With r2SCAN, we obtain for Al substituting for Pt (site 5 of 5) in TaPt14Cu [P4/mmm] (3.57% Al) a lattice constant a of 5.544 Å, a lattice constant c of 7.876 Å, a mean distance from the doped site to its 12 nearest neighbours of 2.745 Å and a change in volume per atom of -0.341 %.
With r2SCAN, we obtain for triclinic Pt4Cu5Ge [P-1, triclinic] a density of states within about 0.2 eV of the Fermi level of 0.301 states/eV per atom.
Calculations on a (100)-oriented surface of monoclinic V5Mo7 [C2/m, monoclinic] (slab thickness = 19.4 Å) with PBEsol yield a work function of 4.7 eV.
Calculations on neutral antisite nickel on the hafnium sublattice in tetragonal HfRuNiSi2 [I-4m2, tetragonal] (25-atom host supercell) with r2SCAN yield a density of states within about 0.4 eV of the Fermi level of 0.429 states/eV per atom.
With HSE06, we obtain for a (100)-oriented surface of orthorhombic Ta2SnSe4 [Imm2, orthorhombic] (slab thickness = 8.5 Å) a density of states within about 0.2 eV of the Fermi level of 0.303 states/eV per atom.
With HISS, we obtain for a (100)-oriented surface of orthorhombic CaTiN2 [Pmmn, orthorhombic] (slab thickness = 5.4 Å) (remark: doubtful: it includes the strain energy of another functional's geometry) a surface energy of 1.5 J/m².
Calculations on Pd3CuGa2 [C2/c] with HSE06 yield a density of states within about 0.4 eV of the Fermi level of 0.215 states/eV per atom.
Calculations on As substituting for S in CsCu3S2 [P-3m1] (1 in 12) with WC (remark: doubtful: it includes the strain energy of another functional's geometry) yield a substitution energy of 2.5 eV.
Calculations on rhombohedral Cs4HgP2 [R-3m, rhombohedral] with LDA (remark: doubtful: it includes the strain energy of another functional's geometry) yield an energy of formation of -0.5 eV per atom.
With PBEsol, we obtain for GaAl6BN8 [P-4m2] a theoretical widest gap near the Fermi level of 3.107 eV and a theoretical gap between filled and empty levels of 3.107 eV.
Calculations on the (110) surface of IrRh2Ni2Al5 [P4/mmm] (6.2 Å film) with PET-OMat-S (machine-learned potential) yield a surface energy of 1.6 J/m².
Calculations on a neutral fluorine-site vacancy in cubic Fr3IrF6 [Fm-3m, cubic] (30-atom host supercell) with PBEsol yield a net spin moment of the cell of 1 μB.
Calculations on monoclinic TaNbI6Br2 [C2, monoclinic] with HSE06+D3 yield a mean distance from Ta to its 7 nearest neighbours of 2.766 Å and a mean distance from Nb to its 7 nearest neighbours of 2.780 Å.
Calculations on gallium substituting for lead in orthorhombic PbZrO3 (PZO) [Imma, orthorhombic] (1 in every 8 substituted) with r²SCAN+rVV10 yield a net spin moment of the cell of 1 μB.
Calculations on monoclinic Ca2Rh2Sb [C2/c, monoclinic] with PBEsol yield a bulk modulus of 80 GPa.
With PBEsol, we obtain for Pb substituting for Li in LiMnBO3 [P-6] (1 in 6) (remark: not the ground state) a theoretical widest gap near the Fermi level of 0.377 eV and a theoretical gap between filled and empty levels of 0.377 eV.
With PBEsol, we obtain for a neutral Ba vacancy in Ba2ZrSnO6 [P4/mmm] (30-atom cell) a theoretical widest gap near the Fermi level of 3.405 eV and a theoretical gap between filled and empty levels of 0.000 eV. Experiment gives undoped BaZr0.5Sn0.5O3 (alloy, Pm-3m) a band gap of 4.2 eV (UV-vis diffuse reflectance at room temperature).
Calculations on the (11-20) surface of SrAl2As2 [P63/mmc] (8.0 Å film) with LDA yield an electron affinity of 3.4 eV.
With HSE06, we obtain for tetragonal W2IrRh3Al2 [I4mm, tetragonal] a volume of 14 Å³ per atom.
With HSE06, we obtain for a (010)-oriented surface of monoclinic PtAuAg2 [C2/m, monoclinic] (slab thickness = 8.5 Å) a theoretical band gap of 0.0 eV.
Calculations on Ni substituting for Mn in CaMn4Al8 [I4/mmm] (12.5% Ni) with HSE06 yield a density of states within about 0.4 eV of the Fermi level of 0.336 states/eV per atom, a spin polarisation near the Fermi level of -34.60 %, a net spin moment of the cell of 25.16 μB and a largest spin moment on one atom of 3.905 μB.
Calculations on a (110)-oriented surface of tetragonal Pb3SnSe3Te [P4mm, tetragonal] (slab thickness = 9.4 Å) with r2SCAN yield a theoretical smallest direct gap of 0.473 eV.
With r2SCAN, we obtain for triclinic RbSbS2 [P-1, triclinic] a hole mass (harmonic mean over directions) of 4.133 m_e.
Calculations on gallium substituting for silicon (next to 2 Ge and 2 Si) in tetragonal SnGe3Si6 [I-4m2, tetragonal] (1 in every 30 substituted) with SCAN+rVV10 (remark: doubtful: it includes the strain energy of another functional's geometry) yield a substitution energy of 0.3 eV.
With r2SCAN, we obtain for Cl substituting for S (site 3 of 3) in wurtzite-stannite Cu2HgGeS4 [Pmn21] (1 in 16) a lattice constant a of 7.749 Å, a lattice constant b of 6.600 Å, a lattice constant c of 6.332 Å, a mean distance from the doped site to its 4 nearest neighbours of 2.609 Å and a change in volume per atom of 1.694 %.
Calculations on a (001) film of Hf2CoNi6 (about 12 Å thick (on the ordered crystal's own axes)) with HSE06 (remark: doubtful) yield a work function of 4.5 eV.
With HSE06, we obtain for a neutral platinum-site vacancy in tetragonal TiTa5Pt2 [P-4m2, tetragonal] (32-atom host supercell) a density of states within about 0.4 eV of the Fermi level of 0.585 states/eV per atom.
Calculations on a (001)-oriented film of LaAlGe2 (approximately 7 Å thick, indexed in the ordered unit cell, with Cu on the outermost Al sites) with HSE12s+SOC (remark: doubtful: this k-mesh is coarse for a metal) yield a work function of 4.0 eV.
With vdW-DF-cx, we obtain for tetragonal ScTi4In5 [P4/mmm, tetragonal] (remark: doubtful: it includes the strain energy of another functional's geometry) an energy of formation of -0.2 eV per atom.
With optB88-vdW, we obtain for a (101)-oriented surface of tetragonal Zr4CuGa [P4/mcc, tetragonal] (slab thickness = 8.1 Å) a density of states within about 0.2 eV of the Fermi level of 1.100 states/eV per atom.
With HSE06, we obtain for a (100)-oriented surface of tetragonal Ni4Cu3Zn [I4/mmm, tetragonal] (slab thickness = 4.0 Å) (remark: doubtful: it includes the strain energy of another functional's geometry) a surface energy of 1.1 J/m².
Calculations on hexagonal DyCd2 [P6/mmm, hexagonal] with MACE-MPA-0 (machine-learned potential) yield an energy of formation of -0.3 eV per atom.